Computed values

Q: What does r2SCAN+rVV10 shifted to the HSE06 gap give for C14H8CuN8 (Cc)?
A: The RI (long-wavelength limit) is 1.79, the high-frequency dielectric constant ε_∞ is 3.20, the refractive index at a wavelength of 589 nm is 1.83, the long-wavelength refractive-index anisotropy is 0.403, the refractive-index anisotropy at 589 nm is 0.436 and the Abbe's number is 29.

Q: What does r2SCAN shifted to the HSE06 gap give for Au2 Ca1 F8 (#124)?
A: The RI (long-wavelength limit) is 1.60, the high-frequency dielectric constant ε_∞ is 2.56, the refractive index at a wavelength of 589 nm is 1.62, the long-wavelength refractive-index anisotropy is 0.090, the refractive-index anisotropy at 589 nm is 0.097 and the Abbe's number is 43.

Task: estimate the r2SCAN+U shifted to the HSE06 gap result for BaSrCeCrO6 (P1).
Answer: RI (long-wavelength limit) 2.20, high-frequency dielectric constant ε_∞ 4.86, refractive index at a wavelength of 589 nm 2.30, long-wavelength refractive-index anisotropy 0.078, refractive-index anisotropy at 589 nm 0.114 and direct absorption edge (α = 1 μm⁻¹) 3.00 eV

Task: estimate the r2SCAN shifted to the HSE06 gap + SOC result for RbBiClF3 (C2/m).
Answer: RI (long-wavelength limit) 1.68, high-frequency dielectric constant ε_∞ 2.81, refractive index at a wavelength of 589 nm 1.71, long-wavelength refractive-index anisotropy 0.077, refractive-index anisotropy at 589 nm 0.088 and Abbe's number 26

Task: estimate the r2SCAN shifted to the HSE06 gap result for B2 Ba3 O6 (#167).
Answer: RI (long-wavelength limit) 1.74, high-frequency dielectric constant ε_∞ 3.03, refractive index at a wavelength of 589 nm 1.76, long-wavelength refractive-index anisotropy 0.097, refractive-index anisotropy at 589 nm 0.102 and Abbe's number 54
In the lab, B2 Ba3 O6 (phase not stated) shows a refractive index of 1.756 (at 589 nm, least principal value).

Task: estimate the r2SCAN shifted to the HSE06 gap result for Ac1 Ba2 O6 Sb1 (#12).
Answer: RI (long-wavelength limit) 1.94, high-frequency dielectric constant ε_∞ 3.75, refractive index at a wavelength of 589 nm 1.97, long-wavelength refractive-index anisotropy 0.020, refractive-index anisotropy at 589 nm 0.022 and Abbe's number 42

Task: estimate the r2SCAN shifted to the HSE06 gap result for K3 Lu1 O8 P2 (#11).
Answer: RI (long-wavelength limit) 1.65, high-frequency dielectric constant ε_∞ 2.71, refractive index at a wavelength of 589 nm 1.66, long-wavelength refractive-index anisotropy 0.014, refractive-index anisotropy at 589 nm 0.014 and Abbe's number 74

Task: estimate the r2SCAN shifted to the HSE06 gap result for orthorhombic Eu₂SiO₄.
Answer: RI (long-wavelength limit) 1.95, high-frequency dielectric constant ε_∞ 3.81, refractive index at a wavelength of 589 nm 2.05, long-wavelength refractive-index anisotropy 0.028, refractive-index anisotropy at 589 nm 0.039 and direct absorption edge (α = 1 μm⁻¹) 2.43 eV
Experiment gives Eu2SiO4 (P21/c) a refractive index of 1.915 (at 589 nm, greatest principal value, 295 K, interference microscopy on immersed wedges).

Q: What does r2SCAN+rVV10 shifted to the HSE06 gap give for Sr8P5H (I-4)?
A: The RI (long-wavelength limit) is 2.63, the high-frequency dielectric constant ε_∞ is 6.91, the refractive index at a wavelength of 589 nm is 3.06, the long-wavelength refractive-index anisotropy is 0.068, the refractive-index anisotropy at 589 nm is 0.130 and the direct absorption edge (α = 1 μm⁻¹) is 2.39 eV.

Q: What does r2SCAN shifted to the HSE06 gap give for Pd2 S3 Sr1 (#92)?
A: The RI (long-wavelength limit) is 2.75, the high-frequency dielectric constant ε_∞ is 7.55, the refractive index at a wavelength of 589 nm is 3.23, the long-wavelength refractive-index anisotropy is 0.410, the refractive-index anisotropy at 589 nm is 0.841 and the direct absorption edge (α = 1 μm⁻¹) is 2.27 eV.

Q: What does r2SCAN+rVV10 shifted to the HSE06 gap give for K2SrPaSe4 (P2/m)?
A: The RI (long-wavelength limit) is 2.10, the high-frequency dielectric constant ε_∞ is 4.42, the refractive index at a wavelength of 589 nm is 2.19, the long-wavelength refractive-index anisotropy is 0.115, the refractive-index anisotropy at 589 nm is 0.144 and the direct absorption edge (α = 1 μm⁻¹) is 2.55 eV.

Q: What does r2SCAN shifted to the HSE06 gap give for Cs1 F8 Tc1 (#129)?
A: The RI (long-wavelength limit) is 1.77, the high-frequency dielectric constant ε_∞ is 3.12, the refractive index at a wavelength of 589 nm is 1.83, the long-wavelength refractive-index anisotropy is 0.038, the refractive-index anisotropy at 589 nm is 0.026 and the direct absorption edge (α = 1 μm⁻¹) is 3.02 eV.

Task: estimate the r2SCAN+rVV10 shifted to the HSE06 gap result for Br2 Sc1 Se2 (#2).
Answer: RI (long-wavelength limit) 2.39, high-frequency dielectric constant ε_∞ 5.73, refractive index at a wavelength of 589 nm 3.13, long-wavelength refractive-index anisotropy 0.268, refractive-index anisotropy at 589 nm 0.824 and direct absorption edge (α = 1 μm⁻¹) 2.06 eV

Q: What does r2SCAN+rVV10 shifted to the HSE06 gap give for Br4 I2 Pd1 Rb2 (#139)?
A: The RI (long-wavelength limit) is 2.98, the high-frequency dielectric constant ε_∞ is 8.90, the long-wavelength refractive-index anisotropy is 1.729, the refractive-index anisotropy at 589 nm is 1.088, the direct absorption edge (α = 1 μm⁻¹) is 1.48 eV and the calculated energy difference ΔE (absorption onset minus band gap) is 0.42 eV.

Q: What does r2SCAN+rVV10 shifted to the HSE06 gap give for C₁₃H₈CuF₃N₂Se (#12)?
A: The RI (long-wavelength limit) is 1.94, the high-frequency dielectric constant ε_∞ is 3.75, the refractive index at a wavelength of 589 nm is 2.10, the long-wavelength refractive-index anisotropy is 0.486, the refractive-index anisotropy at 589 nm is 0.699 and the direct absorption edge (α = 1 μm⁻¹) is 1.97 eV.

Q: What does r2SCAN shifted to the HSE06 gap give for O5 Ta2 (#8)?
A: The RI (long-wavelength limit) is 2.12, the high-frequency dielectric constant ε_∞ is 4.50, the refractive index at a wavelength of 589 nm is 2.18, the long-wavelength refractive-index anisotropy is 0.143, the refractive-index anisotropy at 589 nm is 0.160 and the Abbe's number is 29.
Experimentally, O5 Ta2 (phase not stated) has a refractive index of 2.24 (single crystal, at 514.5 nm) and an electronic permittivity of 4.84 (refractive index squared).